At the HSE06@PBE level, a neutral Si-on-Ge antisite in GeSi2N4 [I-42d] (28-atom cell) shows a theoretical widest gap near the Fermi level of 4.657 eV and a theoretical gap between filled and empty levels of 4.657 eV.

At the MACE-MPA-0 (machine-learned potential) level, SnSiO4 [C2221] shows a shear modulus (Hill average) of 19.83 GPa, a Young's modulus (Hill average) of 44.27 GPa and a highest zone-centre vibration of the computed cell of 990.1 cm⁻¹.

At the PBEsol level, a thin (110)-oriented layer of InAs (indium arsenide) (around 9 angstroms thick, outermost arsenic swapped out for nitrogen) shows an ionization potential of 4.84 eV.

According to vdW-DF2, Bi substituting for Ge (site 2 of 2) in Ge3SiO8 [C2] (16.7% Bi) has a net spin moment of the cell of 1 μB and a largest spin moment on one atom of 0.290 μB.

At the PBEsol level, a (110)-oriented NiMg surface [Pm-3m, No. 221] (6.4 Å slab) shows a mean distance to the nearest neighbour of 2.540 Å, a distance between the film's outermost nuclei of 4.508 Å and a shortest distance between two atoms of 2.463 Å.

At the HSE06 level, La on the Ba site (LaBa) in BaSrHfTiO6 [F-43m, No. 216] (substituted fraction x = 1/4) shows a theoretical widest gap near the Fermi level of 3.994 eV, a theoretical gap between filled and empty levels of 0.000 eV, a net spin moment of the cell of 1 μB and a largest spin moment on one atom of 0.140 μB.

At the PBE+D3(BJ) level, MgZn3O4 [Cm, No. 8] shows a theoretical band gap of 1.52 eV. When MgZn3O4 (alloy, P63mc) is measured, the band gap is 3.83 eV (film, optical absorption).

According to r²SCAN+D3(BJ), GeS2 [Ibam] (remark: doubtful: it includes the strain energy of another functional's geometry) has an energy of formation of -0.44 eV per atom. In experiments on GeS2 (P21/c), the formation enthalpy is -125 kJ/mol, or -0.431 eV per atom (at 298 K, by fluorine bomb calorimetry).

At the PBEsol level, SrCaTi2O6 [Fm-3m, No. 225] (remark: doubtful: the cell and its end members may not have kept one structure) shows an energy of mixing from SrTiO3 and CaTiO3 in the Pm-3m structure of 2.210 meV/atom.

At the r²SCAN+rVV10 level, a (110)-oriented LiPd2Sn surface [Fm-3m, No. 225] (8.9 Å slab) (remark: doubtful: it includes the strain energy of another functional's geometry) shows a surface energy of 1.18 J/m².

According to PBEsol+D3(BJ), the (101) surface plane of CuO (cupric oxide) [P4_2/mmc, No. 131] (5.1 Å slab) has a work function of 5.26 eV. Experiment gives CuO (tenorite, C2/c) a work function of 5.3 eV.

At the HSE06@PBE level, GeSnO4 [P2_1/c, No. 14] shows a theoretical smallest direct gap of 2.472 eV.

According to PET-OMat-S (machine-learned potential), the (001) surface of cubic CoSe2 [Pa-3] (11.7 Å film) has a surface energy of 0.31 J/m².

According to PBE, a (11-20)-oriented InGaSb2 surface [P3m1, No. 156] (6.8 Å slab) has an electron affinity of 4.33 eV.

According to HSE06@PBE, a (11-20)-oriented CdZnS2 surface [P3m1, No. 156] (5.9 Å slab) has an ionization potential of 6.84 eV.

At the HSE06@PBE level, a neutral In antisite on the Al site (InAl) in Li2InAlS4 [I-4, No. 82] (32 atoms per supercell) shows a theoretical widest gap near the Fermi level of 3.782 eV and a theoretical gap between filled and empty levels of 3.782 eV.

At the PBEsol level, As on the C site (AsC) (next to 4 Si) in WSiC2 [P3m1, No. 156] (-0.5% biaxial strain in the (0001) plane (indexed on the ordered cell), 1 in 16) shows a lattice constant a of 3.077 Å, a lattice constant c of 11.33 Å, a mean distance from the doped site to its 4 nearest neighbours of 2.252 Å and a change in volume per atom of 1.857 %.

According to PBE, HfZr2Se5Te [Cm, No. 8] (remark: doubtful: it includes the strain energy of another functional's geometry) has an energy of formation of -1.30 eV per atom.

According to PBE+D3(BJ), a two-dimensional crystal of WMoS3Te [Pmn2_1, No. 31] (1L) has an energy of formation of -0.64 eV per atom.

According to PBE, a neutral Li antisite on the Hg site (LiHg) in NaLiHg [P-6m2, No. 187] (36-atom supercell, referenced to the pure elements) has a defect formation energy of 0.38 eV.

According to LDA, a neutral N-on-Si antisite in Ge3Si3N8 [P-6] (28-atom cell, from the pure elements) (remark: doubtful: it includes the strain energy of another functional's geometry) has a defect formation energy of 9.73 eV.

According to PBE0@PBE, the (010) surface of Rb2K3Cl5 [C2/m] (5.3 Å film) has a theoretical band gap of 6.20 eV.

At the PBE level, GaAl5N6 [Cm, No. 8] shows a lattice constant a of 11.49 Å, a lattice constant b of 3.143 Å and a lattice constant c of 7.432 Å.

At the Stillinger-Weber (force field) level, the (010) surface of Cd3S2Se [Imm2] (6.3 Å film) shows a surface energy of 0.90 J/m².

At the LDA level, a sheet of 3R-MoSe2 [R3m] (1 layer) shows an electron affinity of 4.15 eV.

According to PBE+D3(BJ), a two-dimensional crystal of HfZr2Se6 [R-3, No. 148] (4-layer slab) has an ionization potential of 5.46 eV.

At the SevenNet-l3i5 (machine-learned potential) level, a (100)-oriented FeCoNi surface [Imm2, No. 44] (4.8 Å slab) shows a surface energy of 2.60 J/m².

According to r²SCAN+rVV10, NbWMoReS8 [Pmm2, No. 25] has an energy of formation of -0.95 eV per atom.

At the PBEsol level, a neutral Ge vacancy (next to 2 Ge and 2 Si) in SiGe [I-4m2] (under -0.8% of biaxial strain in the (001) plane, 30-atom cell) shows a mean outward shift of the defect site's first shell of neighbours of -0.450 Å and a largest shift of a host atom of 0.516 Å.

At the PBE+D3(BJ) level, In6Te3Se2S [Cm, No. 8] shows a volume of 28.3 Å³ per atom.

At the PBE+D3(BJ) level, a sheet of HfZrS4 [C2/m] (1 layer) shows a cleavage energy of 0.40 J/m².

At the LDA level, a two-dimensional crystal of Bi3SbTe6 [Cm, No. 8] (1L) shows a mean electron mass of 0.09 electron masses.